Formula, Space group, System, observed, Method, Formation energy [eV atom⁻¹]
Ba2Ce4Rh11, R-3m, no spin, -, PBE, -0.51
ilmenite-type magnesium metastannate, -, -, -, r2SCAN+rVV10, -2.38
KI, Pm-3m, -, "KI (Fm-3m): formation enthalpy = -330 kJ/mol (298 K, thermochemical table)", r2SCAN+rVV10, -1.65
Ti2WB6, R-3m, -, -, r2SCAN, -0.83
Rh2HfSn, I4/mmm, -, -, r2SCAN, -0.84
CsPt2, P6/mmm, -, -, PBE, 0.12
Ge1 O6 Sb1 Sc1, "P321, no. 150", -, -, r2SCAN, -2.32
B4 Ir4 Lu1, "I4₁/acd, no. 142", -, -, r2SCAN, -0.51
Sn2 V1, "Fddd, no. 70", -, -, PBEsol, -0.11
Ca1 Lu1 Pt2, "Pm3̄m, no. 221", -, -, r2SCAN, -1.17
BaAuAs, P63/mmc, -, -, r2SCAN+rVV10, -1.08
Ge1 La1 Pt1 Si2, "I4mm, no. 107", -, -, r2SCAN, -0.84
Ga4 Te1, "P3̄m1, no. 164", -, -, r2SCAN, -0.05
As2 Cu2 Te2 Zr3, "P3̄m1, no. 164", -, -, PBEsol, -0.60
As1 S2 Te1 Tl3, "P2₁2₁2₁, no. 19", -, -, HSE06+D3, -0.28
NaLiCO3, C2/m, -, -, r2SCAN, -1.93